r2SCAN+rVV10 gives hexagonal Ba3(BO3)As in #194 a heat of formation of -2.58 eV/atom.
Experiment gives Cu2MgSiS4 (Pmn21) a band gap of 3.2 eV (orthorhombic). DD-RSH-CAM with spin-orbit coupling predicts that Cu2MgSiS4 in Pmn21 has a calculated bandgap energy of 3.82 eV.
HSE06 predicts that orthorhombic YInN2 in #33 has an electron complexity factor (HSE06) of 1, a m_e* (HSE06, lightest direction) of 0.38 m₀, a largest principal electron effective mass (HSE06) of 0.38 m₀, a minimum same-k energy spacing from the lowest conduction band to the next near the conduction band minimum in HSE06 of 1.73 eV, an assured electron complexity factor (HSE06) of 1 and an assured HSE06 electron DOS effective mass of 0.37 m₀.
DD-RSH-CAM with spin-orbit coupling gives monoclinic ordered LiTe0.5S1.5 in #14 a calculated smallest vertical gap relative to the band gap E_g, both from DD-RSH-CAM of 0.04 eV.
r2SCAN predicts that La4Ir6O19 in I23 (remark: without spin-orbit coupling) has a calculated bandgap energy of 0.15 eV.
Measurements on CoRh2O4 (Fd-3m) find an ordered moment of 3.11 μB (for Co, at 4 K, by neutron diffraction, on a powder). r2SCAN+U predicts that spinel CoRh2O4 has a maximum on-site magnetic moment of 2.48 μB, a net magnetization of 0.00 T and an energy advantage of parallel spin alignment over the best alternative arrangement of -6 meV per magnetic atom.
r2SCAN predicts that tetragonal LiDy2Pd5 in #139 has a cell volume per atom of 17.0 Å^3/atom.
r2SCAN predicts that monoclinic Na2ZnO2 in #14 has a calculated density of 3.65 g/cm³, a formation energy with respect to competing phases of 37 meV per atom and an E_coh per atom of 3.36 eV/atom.
r2SCAN+rVV10, without spin-orbit coupling, averaged at 300 K, over all directions gives wurtzite MgS a ⟨m_h*⟩ of 1.26 m₀.
r2SCAN predicts that tetragonal TaNb8(310) in #139 has a γ_surf of 2.45 J/m².
HSE06 predicts that rhombohedral GaSiTe in #166 has a heat of formation of -0.28 eV/atom.
r2SCAN+rVV10 predicts that Cr15Ta16MoO88 in R3m has a heat of formation of -2.39 eV/atom.
DD-r2SCANH with spin-orbit coupling gives cubic PbTiO3 a DD-r2SCANH minimum direct gap minus fundamental gap of 0.02 eV.
the study of doping limits (r2SCAN+rVV10, against HSE06's band edges) predicts that hexagonal Ba3Ir(CN)3 in #176 has a p-type doping limit above the VBM of -0.07 eV.
r2SCAN gives Ag2Al2SeS3 in C2 (temperature: 300, carriers: holes, doping: 19) an AMSET hole mobility along the second-best axis at 300 K of 7 cm²/(V s), a ratio of POP to total scattering rate for holes in the pristine crystal at T = 300 K of 86 %, a polar optical phonon scattering rate of holes in the pure crystal at 300 K of 116.1 per ps, a μ_p from AMSET at 300 K and 10¹⁹ holes/cm³ of 6 cm²/(V s), an electrical conductivity σ computed with AMSET for 10¹⁹ cm⁻³ hole doping at 300 K of 9 S/cm and a doping-optimised p-type AMSET power factor along the most favourable axis at 300 K of 26.4 μW/(cm K²).
r2SCAN+rVV10 gives orthorhombic MgNiIr(013) in #74 a γ_surf of 2.17 J/m².
r2SCAN+U gives triclinic Na2Ba2FeTi3Si4O18 in #1 a heat of formation of -3.05 eV/atom.
r2SCAN gives Pb2O3 in P21/c a bulk modulus B_0 of 78 GPa.
r2SCAN+rVV10 gives Pb2SeI2 in R-3m a cell volume per atom of 36.5 Å^3/atom.
r2SCAN gives orthorhombic NbMoB(010) in #63 a γ_surf of 3.46 J/m².
HSE06 gives Sr4BiRuV6O22 in P1 a calculated direct band gap of 2.05 eV.
r2SCAN predicts that rhombohedral Cs2HfW3O12 in #166 has a high-frequency dielectric constant ε_∞ (r2SCAN) of 4.84.
In the lab, MgAl2O4 (Fd-3m) shows a shear modulus of 112 GPa (ceramic, 298 K, dense, grain size 10 um) and a Young's modulus of 237.9 GPa (spinel, ceramic, sintered, about 5% porosity). r2SCAN gives normal spinel MgAl2O4 a shear modulus G of 107 GPa and a Young's modulus (Y) of 272 GPa.
r2SCAN0 gives monoclinic Y8MoSi7O28 in #8 a cell volume per atom of 13.1 Å^3/atom.
r2SCAN predicts that monoclinic Ba7Co6O19 in #12 has a heat of formation of -2.06 eV/atom.
r2SCAN predicts that orthorhombic Eu2SiN3 in #64 has a maximum on-site magnetic moment of 6.46 μB, a net magnetization of 1.81 T, a magnitude of the spin polarisation P at the Fermi energy of 100 % and an energy advantage of parallel spin alignment over the best alternative arrangement of 15 meV per magnetic atom.
RPBE predicts that tetragonal Mg2Ir5SiB2(110) in #127 (slab: large) has a DFT-RPBE CO adsorption energy of -1.10 eV.
r2SCAN gives tetragonal CsZnF4 in #123 a bulk modulus B_0 of 50 GPa.
TASK predicts that monoclinic Ca5Si2N6 in #12 has a calculated bandgap energy of 3.76 eV.
HSEsol predicts that Ag8In8NTe15 in C2 has a net magnetization of 0.00 Bohr magnetons per atom.
r2SCAN gives a dilute Bi solute in orthorhombic NiSi in #59 a Bi solution enthalpy of 3.70 eV, an E_sol(Bi) at the solubility limit of 3.70 eV and a misfit volume of Bi of 15.8 Å³.
r2SCAN+rVV10 predicts that monoclinic ZrSbSe in #12 has a cell volume per atom of 22.9 Å^3/atom.